* PtTe (R-3m), +1.6% biaxial strain in the (0001) plane, other dimensions held: r²SCAN+D3(BJ) lowest zone-center optical phonon frequency (negative if imaginary) 84.43 cm^-1
* BaSnO3 (C2/m): HSE06 computed smallest direct gap 4.002 eV; vs measured: BaSnO3 (cubic perovskite, Pm-3m): smallest direct gap 3.57 eV (single crystal, 300 K, STEM-EELS)
* AuCdAs (P3m1): PBEsol (remark: without LO-TO splitting) highest phonon wavenumber at q = 0 (without LO–TO splitting) 144 cm^-1
* Rb₂NaGaI₄ (P2/m), pressure: 2 GPa: B3LYP computed smallest direct gap 4.267 eV